## Ga₂FeSi in P6₃/mmc, under biaxial strain of -3.6% in the (0001) plane, other dimensions fixed
HISS results
remark: without LO-TO splitting
highest optical phonon frequency at Γ: 481 1/cm

## NbCoRuSi2 in I-4m2
RPA@PBEsol results
remark: doubtful: it includes the strain energy of another functional's geometry
ΔEf: -0.40 eV per atom

## Ru₂LaSiAs in I4mm, under biaxial strain of +1% in the (001) plane, other dimensions fixed
DFT-HSE06 results
remark: without LO-TO splitting
highest optical phonon frequency at Γ: 364 1/cm

## Al₂GaPSb₂ in P3m1, +3.6% biaxial strain parallel to (0001)
DFT-r2SCAN results
volume: 27.8 A^3/atom

## PbRh₄Li₄Si₃ in I4mm
DFT-r2SCAN results
density: 5.923 g/cc
⟨dNN⟩: 2.540 Å
unit-cell edge length a: 5.728 Å
unit cell dimension c: 12.49 Å
average distance from the Li site to the atoms in its nearest-neighbour shell: 2.906 Å

## ScGdO₂ in R-3m
DFT-PBEsol results
volume: 17.0 A^3/atom

## Al3PAsSb in C222
DFT-PBEsol results
speed of sound (longitudinal, polycrystalline): 5.747 km s⁻¹
speed of sound (shear waves, polycrystal): 3.197 km s⁻¹
elastic Debye temperature θD: 367.5 K

## TlLa₂MgN in P4/mmm
DFT-r2SCAN results
volume: 23.9 A^3/atom

## B19 PdTi in Pmma, +2.4% biaxial strain parallel to (100)
r²SCAN+rVV10 results
density of electronic states g(E) within roughly 0.2 eV on either side of the Fermi level: 1.050 states/eV per atom
Fermi-surface average of vF: 3.043 10⁵ m/s

## ZnCN₂ in R-3m
DFT-PBEsol results
remark: without LO-TO splitting
highest optical phonon frequency at Γ: 2084 1/cm

## LaNiO3 in R-3c
DFT-PBEsol results
density of electronic states g(E) within roughly 0.2 eV on either side of the Fermi level: 0.392 states/eV per atom

## Mg2Zn3S2Se3 in R3m
PBE0 results
calculated direct gap Eg,dir: 3.410 eV

## TeBr₃ in Cm
HSE06+D3 results
lowest ω_opt(Γ) (< 0 if imaginary): 21.61 1/cm

## LuSi₂NbO₈ in I-4
PET-OMat-S+D3(BJ) (machine-learned potential) results
remark: without LO-TO splitting
highest optical phonon frequency at Γ: 864 1/cm

## In₂ScYN₄ in I4/mmm
DFT-r2SCAN results
remark: without LO-TO splitting
highest optical phonon frequency at Γ: 497 1/cm

## ordered BaTe₀.₂₅Se₀.₇₅ in R-3m
DFT-HSE06 results
calculated direct gap Eg,dir: 2.792 eV

## V₂AgCuO₆ in R3
PBEsol+U results
volume: 10.9 A^3/atom

## YLi₂SbTe₄ in P2/m
DFT-r2SCAN results
mean nearest-neighbour (NN) distance of tellurium for a coordination number of 6: 3.070 Å

## antiperovskite Sr3SnO in Pm-3m, +1.6% uniaxial strain along [001]
AM05 results
volume: 27.1 A^3/atom

## Rb₃SbSe₄ in I-43m
BEEF-vdW results
ΔEf: -0.90 eV per atom

## ordered BaMnNiSb₁.₅As₀.₅ in C2
SevenNet-l3i5 (machine-learned potential) results
Voigt–Reuss–Hill shear modulus: 15.79 GPa
VRH Young's modulus: 42.83 GPa
highest Γ-point phonon frequency of the simulation cell: 209.8 1/cm
Poisson's ratio (Hill): 0.356
speed of sound (longitudinal, polycrystalline): 3.283 km s⁻¹
speed of sound (shear waves, polycrystal): 1.551 km s⁻¹

## Ru₂NbGe in Fm-3m, cell parameters taken from HfRu₂Ge
DFT-r2SCAN results
calculated bandgap: 0.00 eV

## TiNiB4 in Cmmm
PET-OMat-S (machine-learned potential) results
Voigt–Reuss–Hill shear modulus: 121.3 GPa
VRH Young's modulus: 308.7 GPa
Poisson's ratio (Hill): 0.273
speed of sound (longitudinal, polycrystalline): 8.803 km s⁻¹
speed of sound (shear waves, polycrystal): 4.921 km s⁻¹
elastic Debye temperature θD: 806.3 K

## CuAl in Cmme
PET-OMAD-S (machine-learned potential) results
volume: 13.2 A^3/atom
experimental value: CuAl (C2/m): volume = 14.03 Å³/atom (diffraction)